PBEsol ΔSCF, scaled to measurement predicts that Gd(SeO₃)Cl (space group Pnma) has an est. first 4f-to-5d transition energy of Ce(III) in absorption of 3.73 eV.